Simulation summary

Formula	Space group	Case	observed	Method	Result
MnCr3O6	Ibca	transition: Curie	-	r2SCAN fit to orders	mean-field Curie temperature by the fit to orders 213 K; Curie-Weiss temperature by the fit to orders 27 K; magnon bandwidth by the fit to orders 56 meV; spin-wave stiffness by the fit to orders 87 meV Å²
Hf3B4O12	R32, No. 155	-	-	PBE	calculated least direct gap 4.70 eV
FeLi2N2	Ibam, No. 72	-	-	r2SCAN+rVV10	volume 10.0 Å³ per atom
NaMgCoH4	I4mm	no spin	-	r2SCAN	density 2.91 g/cm³; cohesive energy 2.55 eV/atom; states at Fermi level 0.233 per eV per atom
Lu2O2Te	P-3m1	-	-	r2SCAN+rVV10	formation energy -3.13 eV per atom
K4SBr2	R-3m, No. 166	-	-	r2SCAN+rVV10	density 2.40 g/cm³; energy above competing phases 64 meV/atom; cohesive energy 3.00 eV/atom
S4O5F8	P1, No. 1	-	-	PBE+D3	magnetic moment 0.00 μB per atom
LaCa4SbTe4	Cmmm, No. 65	-	-	r2SCAN	volume 33.3 Å³ per atom
Pd3S4Br2	C2/m, No. 12	-	-	HSE06	calculated least direct gap 1.66 eV
PdV5	P6_322, No. 182	-	-	PBE	volume 14.0 Å³ per atom
EuTa2B6	Immm	-	-	r2SCAN	bulk modulus 213 GPa
Co2LaAs2	I4/mmm, No. 139	no spin	-	r2SCAN	shear modulus 46 GPa; Young's modulus 122 GPa
BeMgSi	Pnma, No. 62	no spin	-	r2SCAN	shear modulus 48 GPa; Young's modulus 120 GPa
Sr3TaO4(PO4)	R3m	-	-	r2SCAN+rVV10	formation energy -3.19 eV per atom
CsSn2	P63/mmc	-	-	r2SCAN	magnetic moment 0.00 μB per atom
VAg5S4Br2	Amm2, No. 38	-	-	r2SCAN	calculated band gap 0.60 eV
CoGeO3	Fddd, No. 70	-	-	r2SCAN+U	calculated band gap 3.02 eV
NbMnCa2O6	P2_1/c, No. 14	-	-	PBE	volume 11.8 Å³ per atom
LuB3O6	R3	-	-	r2SCAN	magnetic moment 0.00 μB per atom
SnF4	I4/mmm, No. 139	-	-	AFQMC on the volume (against r2SCAN+rVV10)	correction by AFQMC to the volume 0.6 %
Cu5Te2	R-3m	-	-	rev-vdW-DF2	formation energy -0.01 eV per atom
SiBO3Cl	P-3, No. 147	-	-	HSE06	calculated band gap 7.59 eV
Cu2Ca3O4Cl2	I4/mmm, No. 139	double counting: following, kelvin: 600	-	PBEsol+DMFT at 600 K	magnetic ions' share of the states at the poorer edge of that gap 62 %
ZnNd2O4	Pmm2, No. 25	-	-	r2SCAN	volume 14.2 Å³ per atom
MgBa2P2	Ibam, No. 72	-	-	PBE	magnetic moment 0.00 μB per atom
GaPdRhUGe	P4/nmm, No. 129	-	-	r2SCAN	volume 18.2 Å³ per atom
α-NiS	-	double counting: following, kelvin: 600	-	PBEsol+DMFT at 600 K	magnetic ions' share of the states at the poorer edge of that gap 0.0 %
Ti2ScB2O	Cmmm, No. 65	-	-	PBE	magnetic moment 0.00 μB per atom
VTiCs2F6	P-3m1, No. 164	-	-	r2SCAN+U	formation energy -3.06 eV per atom
ThNF	P4/nmm, No. 129	-	ThNF (R-3m): band gap = 3.0 eV (approximate experimental value)	r2SCAN	calculated band gap 2.85 eV
TaTlK2Te4	I-42m, No. 121	temperature: 300, carriers: holes, doping: 19	-	AMSET in r2SCAN with spin-orbit coupling	Seebeck coefficient with 10¹⁹ holes per cm³ at 300 K by AMSET 330 μV/K
CrRbCl3	Cmcm, No. 63	-	-	r2SCAN+U+rVV10	magnetic moment 0.00 μB per atom